Calculated properties

Y$_{3}$Ni$_{3}$Al$_{3}$H (yttrium nickel aluminum hydride) (space group P-6, #174) was studied in DFT-r2SCAN, where its mean atomic volume equals 16.5 Å^3/atom.

CsPd$_{3}$Te$_{2}$ (cesium palladium telluride) (space group R-3m, #166) was studied in r2SCAN+rVV10, where its mean atomic volume equals 35.1 Å^3/atom.

Within DFT-r2SCAN, AcInO$_{3}$ (actinium indium oxide) (space group Pnma, #62) is found to have a mean atomic volume of 14.7 Å^3/atom.

Within DFT-HSE06, cubic CrN is found to have a mean atomic volume of 8.9 Å^3/atom. In the lab, it shows a volume of 8.92 Å³/atom (diffraction).

BaGdSb (barium gadolinium antimonide) (space group I4/mmm, #139) was studied in r2SCAN+rVV10, where its mean atomic volume equals 36.0 Å^3/atom.

Cd$_{3}$In$_{2}$O$_{6}$ (cadmium indium oxide) (space group C2/m, #12) was studied in DFT-r2SCAN, where its mean atomic volume equals 13.7 Å^3/atom.

Within DFT-r2SCAN, RuSi37 (space group R3) is found to have a mean atomic volume of 20.1 Å^3/atom.

Within HSE06+D3, HgCl$_{2}$ (mercury chloride) (space group Pnma, #62) is found to have a mean atomic volume of 27.1 Å^3/atom. Experimentally, it has a volume of 27.37 Å³/atom (diffraction).

Within DFT-PBEsol, ThIr$_{2}$Si$_{2}$ (thorium iridium silicide) (space group I4/mmm, #139) is found to have a mean atomic volume of 16.8 Å^3/atom.

Os$_{2}$BeSi (osmium beryllium silicide) (space group Fm-3m, #225) was studied in DFT-r2SCAN, where its mean atomic volume equals 11.8 Å^3/atom.

Within r2SCAN+rVV10, Pt$_{2}$In$_{3}$ intermetallic (space group P-3m1, #164) is found to have a mean atomic volume of 19.9 Å^3/atom.

GdOBr (space group P4/nmm, #129) was studied in r2SCAN+rVV10, where its mean atomic volume equals 20.4 Å^3/atom.

Within DFT-r2SCAN, La2B12H (space group I4/mmm) (no spin) is found to have a mean atomic volume of 9.8 Å^3/atom.

YPd intermetallic (space group Cmcm, #63) was studied in DFT-r2SCAN, where its mean atomic volume equals 22.3 Å^3/atom.

Within DFT-r2SCAN, TiCuGe$_{2}$ (titanium copper germanide) (space group P-3m1, #164) is found to have a mean atomic volume of 16.4 Å^3/atom.

Within r2SCAN+rVV10, SnTeO$_{5}$ (space group P2$_{1}$/c, #14) is found to have a mean atomic volume of 11.6 Å^3/atom.

NiPtBe$_{2}$ intermetallic (space group Fm-3m, #225) was studied in DFT-PBE, where its mean atomic volume equals 10.3 Å^3/atom.

Within DFT-r2SCAN, BaSrPdAl intermetallic (space group P3m1, #156) is found to have a mean atomic volume of 38.0 Å^3/atom.

Within DFT-PBE, VCo intermetallic (space group P4/mmm, #123) is found to have a mean atomic volume of 11.7 Å^3/atom.

Ce3InN (space group Pm-3m) was studied in DFT-PBE, where its mean atomic volume equals 24.0 Å^3/atom.

Within r2SCAN+rVV10, SrZnSb$_{2}$ (strontium zinc antimonide) (space group P4/nmm, #129) is found to have a mean atomic volume of 27.5 Å^3/atom. Measurements on SrZnSb2 (Pnma) find a volume of 28.08 Å³/atom (diffraction).

Y2Pd6B (space group Fm-3m) was studied in DFT-r2SCAN, where its mean atomic volume equals 16.2 Å^3/atom.

Within r2SCAN+rVV10, Cs$_{3}$Ir$_{4}$Sn$_{4}$ intermetallic (space group I-43m, #217) is found to have a mean atomic volume of 26.1 Å^3/atom.

Within DFT-r2SCAN, Zr$_{6}$Nb$_{2}$C$_{7}$ (zirconium niobium carbide) (space group Fm-3m, #225) is found to have a mean atomic volume of 13.3 Å^3/atom.

Within DFT-r2SCAN, KYS$_{2}$ (potassium yttrium sulfide) (space group R-3m, #166) is found to have a mean atomic volume of 25.9 Å^3/atom. When it is measured, the volume is 25.54 Å³/atom (293 K, diffraction).

Within DFT-r2SCAN, La$_{2}$W$_{2}$C$_{3}$ (lanthanum tungsten carbide) (space group C2/m, #12) is found to have a mean atomic volume of 16.5 Å^3/atom.

Within vdW-DF3-opt2, Tb2SnI2 (space group R-3m) is found to have a mean atomic volume of 34.2 Å^3/atom.

Within DFT-r2SCAN, KVO$_{3}$ (potassium vanadium oxide) (space group Pbcm, #57) is found to have a mean atomic volume of 15.7 Å^3/atom. In experiments on KVO3 (Pbcm), the volume is 15.87 Å³/atom (diffraction).

ThNI (space group R-3m, #166) was studied in r2SCAN+rVV10, where its mean atomic volume equals 26.3 Å^3/atom.

the hafnium titanium gallium antimonide HfTiGa3Sb (space group Cmcm) was studied in DFT-r2SCAN, where its mean atomic volume equals 18.1 Å^3/atom.

Within DFT-r2SCAN, BiCu$_{3}$S$_{3}$ (bismuth copper sulfide) (space group R3m, #160) is found to have a mean atomic volume of 18.4 Å^3/atom. In the lab, BiCu3S3 (P212121) shows a volume of 19.26 Å³/atom (diffraction).

Within r2SCAN+rVV10, MgCd$_{3}$Cl$_{8}$ (magnesium cadmium chloride) (space group R-3m, #166) is found to have a mean atomic volume of 24.1 Å^3/atom.